Simulation summary

[LDA] NbSeTe (P-6m2), P-6m2 order with 5% unlike pairs (remark: doubtful): density of states within about 0.4 eV of the Fermi energy = 0.773 states/eV per atom
[r²SCAN] TiAl (P-6m2): average volume per atom = 17 Å³/atom
[GFN1-xTB (tight binding)] fcc Ir (Fm-3m): polycrystalline P-wave velocity = 4.133 km s⁻¹, polycrystalline shear wave velocity = 2.286 km s⁻¹, elastic-constant Debye temperature TD = 305.8 K [experiment: longitudinal speed of sound 5.38 km/s (298 K), transverse speed of sound 3.145 km/s (298 K, quasi-isotropic), Debye temperature 420 K (cubic)]
[optB88-vdW] Zn2Si2C3 (R3m): calculated band gap Eg = 0.0 eV
[GGA-PBEsol] NaSn2As2 (R-3m), +0.5% biaxial strain in the (0001) plane: lattice parameter along the a axis = 4.024 Å, lattice parameter c = 27.41 Å, mass per unit volume = 5.317 g/cm3, average distance from each atom to its closest neighbor = 2.769 Å, smallest first-neighbour distance of arsenic = 2.692 Å, distance from arsenic to the furthest atom in its first coordination sphere = 2.692 Å [experiment: unstrained NaSn2As2 (trigonal layered, SnAs bilayers, R-3m): a = 4.004, c = 27.594 Å (hexagonal setting, powder XRD)]
[EAM (force field)] Co2AlPb2 (P-3m1), +2% biaxial strain in the (0001) plane: average volume per atom = 22 Å³/atom
[LAK] Ga5AlAs6 (Pmm2) (remark: doubtful: it includes the strain energy of another functional's geometry): heat of formation = -0.5 eV atom⁻¹
[GFN1-xTB (tight binding)] W3ZrSe8 (Pmm2), -1% uniaxial strain along [001]: average volume per atom = 20 Å³/atom
[PBE0@PBE] chalcopyrite lithium thioindate: calculated lowest direct band-gap energy E_dir = 3.893 eV [experiment: LiInS2 (orthorhombic, Pna21): band gap 3.57 eV]
[GGA-PBE] PbBi2Te4 (I-4m2), at 3 GPa: average volume per atom = 35 Å³/atom
[GGA-PBE] K5NaTe3 (P-62m): heat of formation = -0.9 eV atom⁻¹
[GGA-PBE] LiAgFe2O4 (P2/m): highest spin moment of any atom = 3.966 Bohr magnetons
[r²SCAN] ThBi2 (P4/nmm), at 4 GPa: average volume per atom = 31 Å³/atom [experiment: ThBi2 (P4/nmm) at ambient pressure: volume 31.27 Å³/atom (diffraction)]
[GGA-PBEsol] SnSi3C2Ge2 (Amm2): heat of formation = 0.4 eV atom⁻¹
[LDA] CuAu-ordered GaAlN2 (P-4m2), -3% uniaxial strain along [001]: average volume per atom = 11 Å³/atom
[rigid-ion Morse (force field)] wadsleyite (Mg2SiO4) (Imma), +1% uniaxial strain along [001]: strain energy = 0.528 meV atom⁻¹, tension-positive uniaxial stress = 1.684 GPa
[GGA-PBE] rock salt lanthanum monotelluride (remark: doubtful): mass per unit volume = 6.495 g/cm3 [experiment: density 6.68 g/cm³ (cubic, theoretical density)]
[GW (G0W0 from PBE)] cubic perovskite PbSnO3 (Pm-3m), at 8 GPa: calculated band gap Eg = 3.4 eV [experiment: PbSnO3 (Fd-3m) at ambient pressure: band gap 2.8 eV (powder, UV-vis diffuse reflectance)]
[MACE-MPA-0 (machine-learned potential)] Mg10GeBi (C2), +2.4% biaxial strain in the (001) plane, other dimensions held: strain energy = 6.996 meV atom⁻¹, mean in-plane stress (negative in compression) = 1.919 GPa
[PET-OMAD-S (machine-learned potential)] Pb3ZnS2Se2 (I4/mmm): average volume per atom = 25 Å³/atom
[BLYP] L12 Pt3In (Pm-3m): K0 = 167 GPa
[GGA-PBEsol] AgAu3 (Pm-3m), on the lattice of CuAu3: average band velocity magnitude at EF = 10.10 10⁵ m/s, Voigt–Reuss–Hill shear modulus = 46.04 GPa, Young's modulus (Voigt–Reuss–Hill average) = 129.8 GPa, stiffness matrix element C11 = 272.1 GPa, stiffness matrix element C12 = 222.8 GPa, stiffness matrix element C44 = 69.83 GPa
[r²SCAN] InGaS2, sheet, -1% biaxial strain in its plane (remark: without LO-TO splitting): top zone-centre optical mode = 342 cm-1
[GGA-PBEsol] Al4As3Sb (Amm2): K0 = 66 GPa
[SevenNet-0 (machine-learned potential)] SrCaCo4As4 (C2/m): Voigt–Reuss–Hill shear modulus = 16.22 GPa, Young's modulus (Voigt–Reuss–Hill average) = 45.29 GPa
[LDA] zirconium disulfide (Fm-3m) (remark: doubtful): density of states within about 0.2 eV of the Fermi energy = 0.224 states/eV per atom
[PET-OMAD-S (machine-learned potential)] SnSi11 (Cm): lowest zone-center optical phonon frequency (negative if imaginary) = 59.26 cm-1
[PET-MAD-S 1.6 (machine-learned potential)] TaRe3S4Te4 (R3m): heat of formation = -0.6 eV atom⁻¹
[GFN1-xTB (tight binding)] Ti4CN3 (Pm-3m), at 7.5 GPa: polycrystalline P-wave velocity = 8.901 km s⁻¹, polycrystalline shear wave velocity = 4.758 km s⁻¹, elastic-constant Debye temperature TD = 757.8 K
[MACE-MPA-0 (machine-learned potential)] cupric oxide (P42/mmc), +1.5% shear strain between [110] and [001]: lowest zone-center optical phonon frequency (negative if imaginary) = 141.6 cm-1
[CHGNet 0.3.0 (machine-learned potential)] CoNiSi4 (R-3m), +2% biaxial strain in the (10-10) plane: strain energy = 2.625 meV atom⁻¹, mean in-plane stress (negative in compression) = 2.297 GPa
[PET-OMat-S (machine-learned potential)] TiVCo2Si2 (Pmc21): Voigt–Reuss–Hill shear modulus = 96.92 GPa, Young's modulus (Voigt–Reuss–Hill average) = 248.2 GPa